TlCu2SbS4 (P3121, #152) (temperature: 300) was studied in r2SCAN, where its lattice thermal conductivity along c at 300 K by the Boltzmann equation in r2SCAN equals 0.72 W/(m K).
Within r2SCAN+U, Sr4Fe4O11 (Cmmm) is found to have a volume of 12.2 Å³ per atom. Experimentally, it has a volume of 12.17 Å³/atom (diffraction).
zinc-blende GeC (carriers: both) was studied in PBEsol, with HSE06's band energies, where its hole mobility from full matrix elements, along the best axis equals 370 cm²/(V s), its weighted hole mobility, the mobility times the density-of-states mass to the power 3/2 equals 540 cm²/(V s), its momentum relaxation time of holes equals 130 fs, its size of the Seebeck coefficient with 10¹⁸ holes per cm³, by that model equals 500 μV/K, its acoustic phonons' share of the holes' resistance, to the nearest 5% equals 45 % and its holes' density-of-states mass on HSE06's bands equals 1.28 mₑ.
Within r2SCAN+rVV10, a (100)-oriented Nb3Sb2Te5 surface (I-43m, #217) is found to have a work function of 4.82 eV.
Within r2SCAN+rVV10, the (023) face of karrooite (MgTi2O5) is found to have a surface energy of 1.03 J/m².
Within DD-RSH-CAM with spin-orbit coupling, Cs4NiPdSbP3 (P21/m, #11) is found to have a calculated excess of the least direct gap over the band gap by DD-RSH-CAM of 0.09 eV.
Within r2SCAN, ScAsTe (Pnma, #62) is found to have a bulk modulus of 73 GPa.
Within r2SCAN, YRh4Cd (F-43m, #216) (spin-orbit: if heavy) is found to have a logarithmic mean energy of the phonons that couple in r2SCAN, with any correction for spin-orbit coupling of 11.9 meV, a London penetration depth without defects in r2SCAN, with any correction for spin-orbit coupling of 59 nm, a coherence length without defects of 104 nm, a spread of the superconducting gap over the Fermi surface in r2SCAN, with any correction for spin-orbit coupling of 22 % and a product of λ and the phonons' mean square energy in r2SCAN, with any correction for spin-orbit coupling of 138 meV².
Within r2SCAN+rVV10, MgAl2Te4 (R-3m) is found to have a volume of 30.9 Å³ per atom.
BaCu2O4 (Fmmm) was studied in r2SCAN+U, where its volume equals 15.7 Å³ per atom.
PdPtBe2 (P4/mmm, #123) was studied in r2SCAN, where its net magnetic moment equals 0.00 μB per atom.
RaSc2O4 (Pnma, #62) was studied in r2SCAN, where its bulk modulus equals 138 GPa.
Within HSE06, Mo8BS16Br3 (R3, #146) is found to have a calculated band gap of 1.62 eV.
ordered chalcopyrite ZnSnP2 was studied in TASK, where its calculated excess of the least direct gap over the band gap in TASK equals 0.00 eV.
As2SeS2 (Pnma, #62) was studied in DD-r2SCANH with spin-orbit coupling, where its excess of the least direct gap over the band gap by DD-r2SCANH equals 0.03 eV.
Within Meep, on r2SCAN+U with the gap of HSE06, ordered Hf0.5Ti0.5O (Imm2, #44) is found to have a wire-grid extinction ratio at 365 nm of 31.6 dB and a wire-grid transmittance at 365 nm of 65 %.